Calculated properties

Q: What does PET-OMat-S (machine-learned potential) give for YScIn2N4 (Fmmm) (-1.5% uniaxial strain along [010])?
A: The volume is 13.0 Å³ per atom.

Q: What does r2SCAN+rVV10 give for WPtSe4 (P2/m)?
A: The volume is 21.8 Å³ per atom.

Q: What does GGA-PBE give for Hf3SnO8 (P-43m)?
A: The volume is 11.2 Å³ per atom.

Task: estimate the GGA-PBE result for Ti3AlN (Pm-3m).
Answer: volume 14.1 Å³ per atom

Task: estimate the r²SCAN result for tetragonal SnGe3 (P-4m2) (+1% biaxial strain in the (110) plane).
Answer: volume 26.1 Å³ per atom

Task: estimate the DFT-LDA result for tetragonal Al2NAs (P-4m2).
Answer: volume 15.2 Å³ per atom

Q: What does r²SCAN give for cubic Cu2S (Pn-3m) (+3% biaxial strain in the (001) plane)?
A: The volume is 19.7 Å³ per atom.
Measurements on unstrained Cu2S (P43212) find a volume of 15.02 Å³/atom (diffraction).

Task: estimate the SevenNet-0 (machine-learned potential) result for tetragonal AuLi2AsTe4 (P-42m).
Answer: volume 30.9 Å³ per atom

Task: estimate the GGA-PBE result for tetragonal Ti2PdZn (P4/mmm) (+1% biaxial strain in the (001) plane).
Answer: volume 15.8 Å³ per atom

Q: What does RPBE give for tetragonal Li2TaSbO6 (P4/m)?
A: The volume is 11.7 Å³ per atom.

Q: What does GGA-PBE give for rhombohedral Y2CN (R-3m)?
A: The volume is 15.6 Å³ per atom.

Q: What does GFN1-xTB (tight binding) give for tetragonal SiGe (I-4m2)?
A: The volume is 17.9 Å³ per atom.

Task: estimate the GGA-PBEsol result for rhombohedral Al2O3 (R-3) (-3% biaxial strain in the (0001) plane).
Answer: volume 8.7 Å³ per atom
Measurements on unstrained Al2O3 (R-3c) find a volume of 8.47 Å³/atom (diffraction).

Q: What does PET-OMAD-S (machine-learned potential) give for trigonal TaMoN (P3m1)?
A: The volume is 12.5 Å³ per atom.
In the lab, TaMoN (P4/nmm) shows a volume of 12.34 Å³/atom (diffraction).

Q: What does rev-vdW-DF2 give for Mg3GeO4 (Cm)?
A: The volume is 13.6 Å³ per atom.

Task: estimate the RPBE result for Na2YS2F (Cmmm).
Answer: volume 22.8 Å³ per atom

Task: estimate the GGA-PBE result for LaAl3O6 (R3).
Answer: volume 10.3 Å³ per atom

Q: What does MACE-MPA-0 (machine-learned potential) give for tetragonal LuNi2B2C (I4/mmm) (at 4 GPa)?
A: The volume is 10.3 Å³ per atom.

Task: estimate the GGA-PBEsol result for tetragonal HfZr2TiO8 (I-42m) (+3% uniaxial strain along [100]).
Answer: volume 11.0 Å³ per atom

Q: What does GGA-PBE give for tetragonal Zr3Ti3In2C2 (P-4m2) (+0.75% biaxial strain in the (001) plane)?
A: The volume is 17.4 Å³ per atom.

Task: estimate the GGA-PBEsol result for monoclinic Mn2STe (Pm).
Answer: volume 21.8 Å³ per atom

Q: What does GGA-PBE give for monoclinic Bi5SbAs6 (Cm)?
A: The volume is 29.1 Å³ per atom.

Q: What does SevenNet-l3i5 (machine-learned potential) give for rhombohedral Pb2HfNbO6 (R3m)?
A: The volume is 14.3 Å³ per atom.

Q: What does CHGNet 0.3.0 (machine-learned potential) give for trigonal GaAl2P3 (P3m1)?
A: The volume is 20.9 Å³ per atom.